| Compound | Symmetry | Method | Remark | Result | measured |
|---|---|---|---|---|---|
| tetragonal SrFeRhAs2 | I-4m2 | DFT-r2SCAN | - | calculated energy gap 0.00 eV | - |
| hexagonal GdZnSi | P63/mmc | DFT-r2SCAN | - | crystallographic density Dx 6.95 g/cm3; energy relative to competing phases -36 meV/atom; cohesive energy (E_coh) 4.07 eV/atom; DOS at the Fermi level 0.50 per eV per atom | - |
| orthorhombic TiS2 | Ibam | r2SCAN+rVV10 | - | crystallographic density Dx 2.29 g/cm3; energy relative to competing phases 303 meV/atom; cohesive energy (E_coh) 4.90 eV/atom | TiS2 (C6, P-3m1): density 3.27 g/cm³; TiS2 (P-3m1): cohesive energy 4.94 eV per atom (heats of formation) |
| orthorhombic Ba(OH)2·H2O | Pmc21 | DFT-r2SCAN | - | G-modulus 18 GPa; modulus of elasticity 46 GPa | - |
| orthorhombic LiHS | Ama2 | DFT-HSE06 | - | calculated smallest direct band-gap energy Eg,dir 4.66 eV; crystallographic density Dx 1.40 g/cm3; energy relative to competing phases -24 meV/atom | LiHS (P42/mmc): density 1.38 g/cm³ |
| tetragonal Ba4SnS5 | I4 | r2SCAN+rVV10 | - | average volume per atom 31.3 Å3/atom | - |
| orthorhombic K4CaEuTe4 | I222 | DFT-PBE | - | heat of formation -1.20 eV/atom | - |
| rock salt RbF | Fm-3m | DFT-r2SCAN | - | crystallographic density Dx 3.88 g/cm3; energy relative to competing phases -1401 meV/atom; cohesive energy (E_coh) 3.68 eV/atom | density 3.843 g/cm³ (rock salt, 300 K, X-ray density), cohesive energy 3.8 eV per atom (NaCl structure) |
| Li2FeF4 | P21/c | r2SCAN+U | - | average volume per atom 11.5 Å3/atom | - |
| tetragonal TlBC4N4 | I41/a | DFT-r2SCAN | - | heat of formation 0.21 eV/atom | - |
| trigonal Lu4O5Se | P-3m1 | r2SCAN+rVV10 | - | average volume per atom 14.2 Å3/atom | - |
| monoclinic CoSbAs | P21/c | DFT-r2SCAN | - | magnetic moment 0.00 μB per atom | - |
| tetragonal Cu2AlS2Cl | I-4m2 | r2SCAN+rVV10 | - | calculated smallest direct band-gap energy Eg,dir 1.58 eV | - |
| monoclinic (NS2)(AsF6) | C2/m | r2SCAN+D4 | - | heat of formation -1.54 eV/atom | (NS2)(AsF6) (phase not stated): formation enthalpy -1413.8 kJ/mol (298 K, fluorine reaction calorimetry) |
| rhombohedral LiSnBr3 | R3c | r2SCAN+rVV10 | - | fraction of tin s states at the valence band edge 22 % | - |
| PrScGe | I4/mmm | DFT-PBE | 4f moments left out | max. atomic moment 0.20 μ_B; volume magnetization μ0M 0.12 T; Fermi-level spin polarization magnitude 21 %; energy of the lowest non-ferromagnetic order relative to the ferromagnetic state 11 meV per magnetic atom | saturation moment per atom 0.7833 μB (polycrystal, 2 K, magnetization) |
| tetragonal SrAu4Ga4 | I422 | DFT-r2SCAN | - | crystallographic density Dx 10.06 g/cm3; energy relative to competing phases 31 meV/atom; cohesive energy (E_coh) 3.41 eV/atom; DOS at the Fermi level 0.17 per eV per atom | - |
| cubic Tm2Tc2O7 | Fd-3m | DFT-r2SCAN | - | heat of formation -2.79 eV/atom | - |
| monoclinic KCrCl3 | P21/c | r2SCAN+U+rVV10 | - | magnetic moment 0.00 μB per atom | - |
| orthorhombic ThMn2GaC | Cmcm | DFT-r2SCAN | - | magnetic moment 0.00 μB per atom | - |
| rhombohedral Mo9H11 | R-3m | DFT-r2SCAN | - | crystallographic density Dx 8.83 g/cm3; energy relative to competing phases 9 meV/atom; cohesive energy (E_coh) 3.81 eV/atom; DOS at the Fermi level 0.29 per eV per atom | - |
| cubic YB6 | Pm-3m | DFT-PBE | - | calculated energy gap 0.00 eV | - |
| trigonal FeNbSe2 | P3m1 | r2SCAN+rVV10 | - | crystallographic density Dx 6.25 g/cm3; energy relative to competing phases 257 meV/atom; cohesive energy (E_coh) 4.80 eV/atom | - |
| MgCdBe2Te4 | I-4 | DD-RSH-CAM with spin-orbit coupling | - | calculated energy gap 2.91 eV | - |
| tetragonal WMoF6 | P4/mmm | r2SCAN+U | - | calculated energy gap 3.53 eV | - |
| monoclinic CsLu2BiO6 | C2/m | DFT-r2SCAN | - | average volume per atom 21.1 Å3/atom | - |
| cubic Li2CrO4 | Fd-3m | r2SCAN+U | - | average volume per atom 9.7 Å3/atom | Li2CrO4 (R-3): volume 12.68 Å³/atom (diffraction) |
| triclinic La4RuBrCl3 | P-1 | HSEsol | - | calculated smallest direct band-gap energy Eg,dir 0.72 eV; crystallographic density Dx 5.02 g/cm3; energy relative to competing phases 68 meV/atom | - |
| cubic Sr2Pb | Fm-3m | DFT-r2SCAN | - | heat of formation -0.69 eV/atom | - |
| InAlTe2 | I4/mcm | r2SCAN+rVV10 | - | ΔE_rxn for Te(s) release 0.90 eV per Te atom; relative mass loss Δm/m0 for the first Te removal step 64.3 % | - |
| TiV4O5 | P-1 | DFT-r2SCAN | - | calculated energy gap 0.58 eV | - |
| monoclinic NaHF(BF4) | Cc | DFT-HSE06 | - | calculated smallest direct band-gap energy Eg,dir 10.22 eV | - |